r2SCAN predicts that tetragonal MgZr$_4$N$_5$ (magnesium zirconium nitride) (space group I4/m) has an elongation of the Wulff shape of 1.01, a flatness of the minimum-surface-energy crystal shape of 1, an area-weighted mean surface energy from the Wulff construction of 1.554 J m-2, an E$_f$ of a 5 nm nanoparticle of -1.658 eV per atom and a sphericity of the Wulff shape of 0.81. r2SCAN predicts that triclinic ZnTaO$_3$ (zinc tantalum oxide) (space group P$\bar{1}$) has a G of 48 GPa and an elastic modulus of 132 GPa. r2SCAN+rVV10 predicts that orthorhombic Ti$_2$ZnN (titanium zinc nitride) (space group Cmcm) has a mean atomic volume of 12.5 Å³ per atom. r2SCAN+rVV10 predicts that a neutral Se vacancy in InSe3 (space group P1) has a ΔM$_{tot}$ per vacancy of 0.00 μ_B. r2SCAN gives the orthorhombic intermetallic TbMgNi (101) surface (space group Cmcm) (non-spin-polarized) a surface energy σ of 1.09 J m-2. r2SCAN predicts that tetragonal Mg$_6$In$_2$N (magnesium indium nitride) (space group P4/mmm) has a lowest zone-centre optical mode frequency of 90 cm^-1 and a highest zone-centre vibrational wavenumber excluding the longitudinal-optical (LO) shift of 517 cm^-1. r2SCAN predicts that Ag2CdSiO4 (space group Pc) has a formation energy from the elements of -1.49 eV per atom. HSE06 gives triclinic In$_{24}$RuSi$_{11}$S$_{36}$ (space group P1) a calculated minimum vertical gap between the valence and conduction bands of 0.96 eV. r2SCAN predicts that perovskite CaTiO$_3$ (space group Pnma) has a volumetric mass density of 4.06 g/cm³, an energy relative to competing phases of -32 meV per atom and a cohesive energy of 6.50 eV per atom. Experiment gives it a density of 4 g/cm³. r2SCAN gives tetragonal intermetallic Pt$_4$Cu$_3$Al (space group I4/mmm) a G of 69 GPa and an elastic modulus of 187 GPa. r2SCAN predicts that orthorhombic RuB$_2$ has a G of 181 GPa and an elastic modulus of 451 GPa. Experimentally, RuB2 (Pmmn) has a Young's modulus of 366 GPa (polycrystal, nanoindentation). r2SCAN+rVV10 gives Y2GaTe (space group Cmcm) a largest atomic magnetic moment of 0.04 μ_B, a magnetization of 0.02 T and a magnitude of the spin polarization at the Fermi level of 6 %.